Computed values

Compound & Space group & Method & Result & experiment \\
\hline
Ta2WSeS5 & Cm & r2SCAN+rVV10 & 400–700 nm absorption cross section per volume of a sphere in water in the small-particle limit 2.8 μm²/μm³; 700–1350 nm absorption cross section per volume of a sphere in water in the small-particle limit 8.6 μm²/μm³ & - \\
Ba$_{3}$Zn$_{2}$In$_{4}$ & C2/m & r2SCAN & average partial charge on barium by Bader partitioning 1.18 e; average partial charge on zinc by Bader partitioning -0.45 e; average partial charge on indium by Bader partitioning -0.66 e & - \\
CaAg$_{2}$O$_{4}$ & I4$_{1}$/a & r2SCAN shifted to the HSE06 gap & n$_{⊥c}$ (λ = 589 nm) 2.69; real part of the refractive index for E ∥ c at 589 nm 3.10 & - \\
Sr$_{2}$CaPt$_{4}$Sn$_{3}$ & P-4m2 & r2SCAN & EFG tensor eigenvalue V$_{zz}$ for Sr 1.82 ×10²¹ V/m²; asymmetry parameter of the electric field gradient at Sr 0.67; unsigned quadrupole coupling constant (QCC) of Sr 13.4 MHz; highest NQR transition frequency for Sr 2.16 MHz; EFG tensor eigenvalue V$_{zz}$ for Ca 2.86 ×10²¹ V/m²; asymmetry parameter of the electric field gradient at Ca 0.00 & - \\
Ca$_{2}$InSi & Amm2 & r2SCAN & 400–700 nm absorption cross section per volume of a sphere in water in the small-particle limit 16 μm²/μm³; 700–1350 nm absorption cross section per volume of a sphere in water in the small-particle limit 5.3 μm²/μm³ & - \\
La$_{2}$YInN & P4/mmm & r2SCAN+rVV10 & formation enthalpy -1.1 eV/atom & - \\
C$_{9}$H$_{6}$BrClS & P2$_{1}$/c & r2SCAN+rVV10 & c-axis hole effective mass 2.5 m₀; effective mass of holes normal to the (100) plane 7.9 m₀; hole effective mass along [010] 14 m₀ & - \\
ScMoO$_{4}$Cl & C2/m & r2SCAN & Cl 3p orbital occupancy per atom 5.5; centre of gravity of the occupied Cl 3p states with respect to the top of the valence band -0.91 eV & - \\
Sr$_{3}$Ca$_{4}$Sn$_{3}$N$_{2}$ & Cmmm & r2SCAN & volume 26 Å^3/atom & - \\
I-AuBr & I4$_{1}$/amd & r2SCAN+rVV10 & density ρ 8.34 g cm⁻³ & AuBr (phase not stated): density 7.9 g/cm³ \\
B2 TbCd & - & r2SCAN & unscreened intraband plasma energy 4.06 eV; lowest-energy plasmon 12.35 eV; solar absorptance of an opaque sample 48 %; T$_{vis}$ of a 10 nm film 29 %; avg. Im ε$_{inter}$ for λ from 800 to 2500 nm 17 & - \\
HgMn(SeCN)$_{4}$ & I-4 & r2SCAN & average electron effective mass 1.70 m₀ & - \\
Ba$_{2}$LaUS$_{6}$ & P2$_{1}$/c & r2SCAN+rVV10 & average partial charge on barium by Bader partitioning 1.53 e; average partial charge on lanthanum by Bader partitioning 1.91 e; average partial charge on uranium by Bader partitioning 2.20 e; average partial charge on sulfur by Bader partitioning -1.19 e & - \\
Ru$_{2}$HfIn & P4/mmm & r2SCAN & density of states at the Fermi energy including spin-orbit interaction 0.51 per eV per atom & - \\
MnRhZn$_{2}$ & I4/mmm & r2SCAN & d$_{NN}$(Mn–Zn) 2.68 Å; d$_{NN}$(Rh–Zn) 2.68 Å & - \\
defect chalcopyrite ZnGa$_{2}$S$_{4}$ & I-4 & r2SCAN & centre of gravity of the occupied S 3p states with respect to the top of the valence band -2.28 eV & - \\
Ba$_{3}$YMg$_{4}$ & P4/mmm & r2SCAN & Ba 5d partial density of states at the Fermi level per eV per Ba atom 0.94; Y 4d partial density of states at the Fermi level per eV per Y atom 1.18 & - \\
Er$_{2}$Al$_{3}$Si$_{2}$ & C2/m & r2SCAN & CIE 1976 lightness 80; a* 0.00; colour coordinate b* -1; CIELAB chroma 1 & - \\
TiAlCa$_2$O$_5$ & Cc, monoclinic & r2SCAN+U & volume 12 Å^3/atom & - \\
CoS$_{2}$ & Pnnm & r2SCAN & local magnetic moment on Co 1.06 μ_B & CoS2 (pyrite, Pa-3): ordered moment 0.9 μB (for Co, 2 K) \\
SrCaV2O6 & Pmc21 & r2SCAN+U & m*$_{DOS}$ (electrons) 1.2 m₀; effective DOS N$_{c}$ (T = 300 K) 3.3e+19 cm⁻³; energy distance to the next-lowest conduction band with the same spin orientation 0.61 eV; hole effective mass m$_{p}$* 4.5 m₀; DOS effective mass m*$_{DOS}$ (holes) 10 m₀; effective density of states at the valence band edge at 300 K 8.4e+20 cm⁻³ & - \\
ScAmSe$_{3}$ & Cmcm & r2SCAN & d$_{NN}$(Sc–Se) 2.63 Å; d$_{NN}$(Am–Se) 2.91 Å & - \\
KLiInAs$_{2}$ & C2/m & r2SCAN+rVV10 & average electron effective mass 0.13 m₀ & - \\
Ce$_{2}$Mg$_{17}$Ru$_{4}$ & I-42m & r2SCAN & shear elastic modulus 34.7 GPa; Young's modulus E 86.4 GPa; Poisson coefficient 0.24; density ρ 3.76 g cm⁻³; bulk modulus under hydrostatic loading 56.1 GPa; universal anisotropy index A^U 0.06 & - \\
NaMoSbO$_{5}$ & P2$_{1}$/c & r2SCAN shifted to the HSE06 gap & zero-frequency electronic refractive index 1.97; electronic contribution to the dielectric constant 3.89; refractive index n (λ = 589 nm) 2.03; double refraction at long wavelengths 0.023; optical birefringence at 589 nm 0.031; Abbe's number 22 & - \\
K$_{2}$Zn$_{2}$MnS$_{4}$ & C2/m & r2SCAN & net magnetic moment μ 0.0 μ_B/atom & - \\
Ca$_{6}$ScS$_{8}$ & Fm-3m & r2SCAN & real relative permittivity (n² − k²) at 633 nm 3.7; absorptive part ε$_{2}$ of the complex permittivity for 633 nm light 0.04 & - \\
C$_{13}$H$_{15}$AlN$_{2}$ & P-1 & r2SCAN+rVV10 & elastic tensor component C$_{24}$ -2.6 GPa; elastic tensor component C$_{25}$ 1.1 GPa; elastic tensor component C$_{26}$ 0.7 GPa; elastic tensor component C$_{34}$ 4.6 GPa; elastic tensor component C$_{35}$ -1.2 GPa; elastic tensor component C$_{36}$ 2.6 GPa & - \\
Th$_{2}$N$_{2}$Se & P-3m1 & r2SCAN & average partial charge on thorium by Bader partitioning 2.40 e; average partial charge on nitrogen by Bader partitioning -1.76 e; average partial charge on selenium by Bader partitioning -1.29 e & - \\
PbNbF$_{7}$ & P2$_{1}$/m & r2SCAN shifted to the HSE06 gap & refractive index n along [010] at λ = 589 nm 1.75; refractive index n$_{a}$ at 589 nm 1.75; refractive index at 589 nm normal to the ab plane 1.76 & - \\
KLaF$_{4}$ & Pnma & r2SCAN shifted to the HSE06 gap & zero-frequency electronic refractive index 1.50; electronic contribution to the dielectric constant 2.26; refractive index n (λ = 589 nm) 1.51; double refraction at long wavelengths 0.010; optical birefringence at 589 nm 0.010; Abbe's number 100 & - \\
VRuRhIr & Pmmm & r2SCAN & volume 14 Å^3/atom & - \\